DFT results

We ran DFT (PBEsol) on VNb (P21/m) and found that its wavenumber of the lowest-lying optical phonon at the Brillouin zone centre (negative if imaginary) is 116.8 1/cm.
We ran DFT (r2SCAN) on PbSiGe2 (P-4m2) (P222 configuration) (remark: doubtful: it includes the strain energy of another functional's geometry) and found that its energy relative to the P-4m2 ordering is 0.003 meV atom⁻¹.
When LiAg3Cl4 (C2/m) (-1.5% biaxial strain in the (001) plane) is calculated with DFT (PBEsol) (remark: doubtful), the hole conductivity effective mass (directional harmonic mean) is 0.872 mₑ.
We ran MACE-MPA-0 (machine-learned potential) on the Co-Cu compound CoCu3 (R-3m) (-3% (11-20) biaxial strain) and found that its V/N is 11.3 Å³/atom.
We ran MACE-MPA-0 (machine-learned potential) on the Sn-Al compound SnAl4 (I4/mmm) and found that its V/N is 18.7 Å³/atom.
When ordered AlP0.4As0.6 (Imm2) (in the Ga5P2As3 lattice) is calculated with HSEsol, the calculated minimum vertical band gap is 2.044 eV.
When the Li-Cu compound LiCu (R-3m) is calculated with DFT (PBEsol), the electronic DOS in a window of about ±0.2 eV centered on the Fermi energy is 0.339 states/eV per atom and the average Fermi velocity is 8.883 10⁵ m/s.
When VSi4C4Sn (P3m1) is calculated with DFT (PBEsol), the electronic DOS in a window of about ±0.2 eV centered on the Fermi energy is 0.345 states/eV per atom, the spin polarisation near the Fermi level is 1.11 % and the largest on-site spin moment is 1.616 Bohr magnetons.
We ran DFT (PBEsol) on copper aluminum oxide (R-3m) and found that its wavenumber of the lowest-lying optical phonon at the Brillouin zone centre (negative if imaginary) is -125.8 1/cm.
We ran GFN1-xTB (tight binding) on Si3CGe2 (P3m1) (at 2 gigapascals) and found that its V/N is 18.5 Å³/atom.
We ran MACE-MPA-0 (machine-learned potential) on La2CoO4 (lanthanum cobalt oxide) (Cmmm) (remark: not the ground state) and found that its bulk modulus is 132 GPa.
In the lab, LaCo5 (P6/mmm) shows a = 5.105, c = 3.996 Å (CaCu5 type) and a density of 8 g/cm³ (CaCu5 type). We ran DFT (PBEsol) on CaCu5-type LaCo5 (P6/mmm) and found that its a is 4.942 angstrom, its unit-cell parameter c is 3.926 angstrom, its mass density is 8.670 g/cm³, its mean nearest-neighbour distance is 2.498 angstrom, its min. La–1NN distance is 2.853 angstrom and its maximum distance from La to its first-shell neighbors is 3.156 angstrom.
We ran PET-OMat-S+D3(BJ) (machine-learned potential) on HfZrSnS6 (hafnium zirconium tin sulfide) (P3m1) (+2.25% (0001) biaxial strain) and found that its V/N is 22.6 Å³/atom.
When RbLiTaNbO6 (R3) (in the KLiTaNbO6 lattice) is calculated with revPBE (remark: doubtful), the calculated bandgap is 2.69 eV.
When SnZnO2 (tin zinc oxide) (P4mm) is calculated with r²SCAN+D3(BJ) (remark: doubtful), the hole conductivity effective mass (directional harmonic mean) is 1.105 mₑ.
We ran SevenNet-0 (machine-learned potential) on Pb2ZrNbO6 (lead zirconium niobium oxide) (R3m) and found that its formation energy is -2.19 eV per atom.
We ran hybrid DFT (HSE06) on LiAlTi2O6 (lithium aluminum titanium oxide) (Pmm2) and found that its calculated bandgap is 4.67 eV.
When Sn2GeSiO8 (I-4) is calculated with DFT (PBEsol), the a is 4.757 angstrom, the unit-cell parameter c is 10.70 angstrom, the mass density is 6.395 g/cm³, the mean nearest-neighbour distance is 1.787 angstrom, the min. Sn–1NN distance is 2.066 angstrom and the maximum distance from Sn to its first-shell neighbors is 2.260 angstrom.
We ran PW91 on Pt5InP (P4/mmm) and found that its electronic DOS in a window of about ±0.2 eV centered on the Fermi energy is 0.193 states/eV per atom.
We ran DFT (PBE) on the Lu-Fe-Cu compound Lu6Fe7Cu16 (Fm-3m) and found that its a is 12.01 angstrom.
Experiment gives SrSnO3 (Pnma) a volume of 13.07 Å³/atom (diffraction). When cubic perovskite strontium stannate is calculated with DFT (PBE), the V/N is 13.8 Å³/atom.
When a two-dimensional crystal of WCSe is calculated with DFT (PBEsol), the electronic DOS in a window of about ±0.2 eV centered on the Fermi energy is 0.305 states/eV per atom.
When a two-dimensional crystal of boron antimonide is calculated with LDA (VWN) (remark: doubtful), the electronic DOS in a window of about ±0.2 eV centered on the Fermi energy is 0.420 states/eV per atom.
We ran LAK on the Au-In-Bi compound Au3InBi4 (P-3m1) (remark: doubtful: it includes the strain energy of another functional's geometry) and found that its formation energy is 0.17 eV per atom.